{"compound": "wurtz-stannite Ag2CdSiS4", "system": "substitutional Ni impurity at the Cd site, 1 in every 4 substituted", "method": "hybrid DFT (HSE06)", "unit cell dimension a [Å]": 7.682, "unit-cell parameter b [Å]": 7.031, "lattice parameter c [Å]": 6.542, "average bond length at the dopant site (4 nearest neighbors) [Å]": 2.356, "lattice volume change on a per-atom basis [%]": -1.924}
{"compound": "Sc2ZnAl", "space_group": "P4/mmm, tetragonal", "system": "substitutional Y impurity at the Sc site, doped with 25% yttrium", "method": "DFT (r2SCAN)", "unit cell dimension a [Å]": 3.397, "lattice parameter c [Å]": 6.898, "average bond length at the dopant site (14 nearest neighbors) [Å]": 3.195, "lattice volume change on a per-atom basis [%]": 5.220}
{"compound": "BaCdPCl", "space_group": "R3m, rhombohedral", "method": "rev-vdW-DF2", "unit cell dimension a [Å]": 4.431, "lattice parameter c [Å]": 20.65, "density [g/cm³]": 4.485, "average nearest-neighbor distance ⟨dNN⟩ [Å]": 2.837, "avg. distance from Cl to its 3 NNs [Å]": 3.046}
{"compound": "Hf2IrNi3Si4", "space_group": "P-4m2, tetragonal", "system": "substitutional Zr impurity at the Hf site, 1 in every 8 substituted", "method": "DFT (r2SCAN)", "unit cell dimension a [Å]": 3.742, "lattice parameter c [Å]": 9.836, "average bond length at the dopant site (16 nearest neighbors) [Å]": 2.982, "lattice volume change on a per-atom basis [%]": 0.159}
{"compound": "MgAl2GeN4", "space_group": "I-42m, tetragonal", "method": "DFT (r2SCAN)", "unit cell dimension a [Å]": 4.501, "lattice parameter c [Å]": 8.716, "density [g/cm³]": 3.891, "average nearest-neighbor distance ⟨dNN⟩ [Å]": 1.900, "shortest interatomic distance d_min [Å]": 1.868}
{"compound": "TaWRu6", "space_group": "P4/mmm, tetragonal", "method": "DFT (r2SCAN)", "unit cell dimension a [Å]": 3.851, "lattice parameter c [Å]": 7.713}
{"compound": "Sc4IrPt2Zn", "space_group": "R-3m", "system": "La substituting for Sc (8-fold site), 1 in 16", "method": "DFT (r2SCAN)", "unit cell dimension a [Å]": 4.665, "lattice parameter c [Å]": 22.95, "average bond length at the dopant site (8 nearest neighbors) [Å]": 3.013, "lattice volume change on a per-atom basis [%]": 2.654}
{"compound": "Pb2SnSeTe2", "space_group": "P1, triclinic", "method": "DFT (PBEsol)", "unit cell dimension a [Å]": 4.441, "unit-cell parameter b [Å]": 7.679, "lattice parameter c [Å]": 11.75}
{"compound": "MoRu4Ni3", "space_group": "Pmm2", "system": "Mn substituting for Ru (next to 4 Mo, 4 Ni and 4 Ru), 1 in 16", "method": "DFT (PBEsol)", "unit cell dimension a [Å]": 2.669, "unit-cell parameter b [Å]": 8.326, "lattice parameter c [Å]": 4.491, "average bond length at the dopant site (12 nearest neighbors) [Å]": 2.586, "lattice volume change on a per-atom basis [%]": -0.697}
{"compound": "ordered CdS0.5Se0.5", "space_group": "P-1, triclinic", "method": "DFT (PBEsol)", "unit cell dimension a [Å]": 3.902, "unit-cell parameter b [Å]": 7.792, "lattice parameter c [Å]": 8.738}
{"compound": "Pb6SSe3Te2", "space_group": "Pmm2, orthorhombic", "system": "substitutional Au impurity at the Pb site (site 1 of 6), 1 in every 24 substituted", "method": "DFT (r2SCAN)", "unit cell dimension a [Å]": 4.423, "unit-cell parameter b [Å]": 6.220, "lattice parameter c [Å]": 13.27, "average bond length at the dopant site (6 nearest neighbors) [Å]": 3.055, "lattice volume change on a per-atom basis [%]": -1.553}
{"compound": "Y3CuAl3Si2", "space_group": "P31m, trigonal", "method": "DFT (r2SCAN)", "unit cell dimension a [Å]": 6.910, "lattice parameter c [Å]": 4.168}
{"compound": "InGa5TeSe5", "space_group": "Cm, monoclinic", "method": "r2SCAN+D3(BJ)", "unit cell dimension a [Å]": 16.63, "unit-cell parameter b [Å]": 3.855, "lattice parameter c [Å]": 12.11, "density [g/cm³]": 5.160, "average nearest-neighbor distance ⟨dNN⟩ [Å]": 2.479, "cell angle beta (conventional cell) [degrees]": 125.2}
{"compound": "KPrTe2", "space_group": "R-3m, rhombohedral", "method": "DFT (PBEsol)", "unit cell dimension a [Å]": 4.560, "lattice parameter c [Å]": 24.21, "density [g/cm³]": 4.974, "average nearest-neighbor distance ⟨dNN⟩ [Å]": 3.237, "shortest interatomic distance d_min [Å]": 3.149, "experimental value": "a = 4.597 Å (single crystal, single-crystal X-ray diffraction)"}
{"compound": "chalcopyrite-type ZnSiP2", "system": "substitutional Se impurity at the Si site, 1 in every 8 substituted", "method": "hybrid DFT (HSE06)", "unit cell dimension a [Å]": 5.425, "lattice parameter c [Å]": 10.59, "average bond length at the dopant site (4 nearest neighbors) [Å]": 2.491, "lattice volume change on a per-atom basis [%]": 2.027}
{"compound": "RuCu3Al8", "space_group": "Pm-3m", "system": "Fe substituting for Al, 1 in 32", "method": "DFT (r2SCAN)", "unit cell dimension a [Å]": 5.771, "average bond length at the dopant site (4 nearest neighbors) [Å]": 2.466, "lattice volume change on a per-atom basis [%]": -0.238}
{"compound": "Ba5Pd2Sn", "space_group": "Fmmm, orthorhombic", "system": "substitutional In impurity at the Pd site, 1 in every 8 substituted", "method": "DFT (r2SCAN)", "unit cell dimension a [Å]": 12.40, "unit-cell parameter b [Å]": 12.46, "lattice parameter c [Å]": 16.05, "average distance from the impurity site to its closest neighbour [Å]": 2.837, "lattice volume change on a per-atom basis [%]": 1.905}
{"compound": "ZrPtSe2Te2", "space_group": "P3m1", "system": "I substituting for Se (next to 3 Zr), 1 in 8", "method": "r2SCAN+D3(BJ)", "unit cell dimension a [Å]": 3.870, "lattice parameter c [Å]": 12.24, "average bond length at the dopant site (3 nearest neighbors) [Å]": 2.990, "lattice volume change on a per-atom basis [%]": 2.933}
{"compound": "Ti2Ni3CuAl2", "space_group": "P3m1, trigonal", "system": "substitutional Ag impurity at the Ni site (next to 3 Al, 1 Cu, 3 Ni and 4 Ti), 1 in every 12 substituted", "method": "DFT (r2SCAN)", "unit cell dimension a [Å]": 4.047, "lattice parameter c [Å]": 7.618, "average bond length at the dopant site (11 nearest neighbors) [Å]": 2.649, "lattice volume change on a per-atom basis [%]": 1.920}
{"compound": "MgPd2Ga", "space_group": "P4/mmm, tetragonal", "system": "substitutional Zn impurity at the Ga site, 1 in every 8 substituted", "method": "DFT (r2SCAN)", "unit cell dimension a [Å]": 4.305, "lattice parameter c [Å]": 3.212, "average bond length at the dopant site (8 nearest neighbors) [Å]": 2.708, "lattice volume change on a per-atom basis [%]": -0.160}
{"compound": "Pd2AsSe", "space_group": "P2_1/c, monoclinic", "method": "DFT (r2SCAN)", "unit cell dimension a [Å]": 7.968, "unit-cell parameter b [Å]": 6.302, "lattice parameter c [Å]": 5.822}
{"compound": "Ag2In2S3Te", "space_group": "C2, monoclinic", "system": "substitutional As impurity at the Te site, doped with 20% arsenic", "method": "hybrid DFT (HSE06)", "unit cell dimension a [Å]": 13.00, "unit-cell parameter b [Å]": 6.001, "lattice parameter c [Å]": 6.100, "average bond length at the dopant site (4 nearest neighbors) [Å]": 2.628, "lattice volume change on a per-atom basis [%]": -1.070}
{"compound": "YAgSi", "space_group": "Pnma", "method": "DFT (r2SCAN)", "unit cell dimension a [Å]": 7.134, "unit-cell parameter b [Å]": 4.210, "lattice parameter c [Å]": 8.012, "density [g/cm³]": 6.207, "average nearest-neighbor distance ⟨dNN⟩ [Å]": 2.744, "shortest interatomic distance d_min [Å]": 2.641}
{"compound": "Ta2AlC MAX phase", "space_group": "P6_3/mmc, hexagonal", "system": "substitutional Cd impurity at the Al site, 1 in every 8 substituted", "method": "DFT (PBEsol)", "unit cell dimension a [Å]": 3.075, "lattice parameter c [Å]": 13.96, "average bond length at the dopant site (12 nearest neighbors) [Å]": 2.986, "lattice volume change on a per-atom basis [%]": 0.938}